{"compound": "BaThAl", "space_group": "R-3m", "method": "r2SCAN+rVV10", "shear modulus [GPa]": 13, "Young's modulus [GPa]": 33}
{"compound": "monoclinic Ta₂O₅", "space_group": "C2/m, monoclinic", "method": "HSE06 hybrid DFT", "calculated least direct gap [eV]": 4.51, "calculated band gap with spin-orbit coupling [eV]": 3.74, "observed": "Ta2O5 (Amm2): band gap = 4.0 eV (powder, diffuse reflectance)"}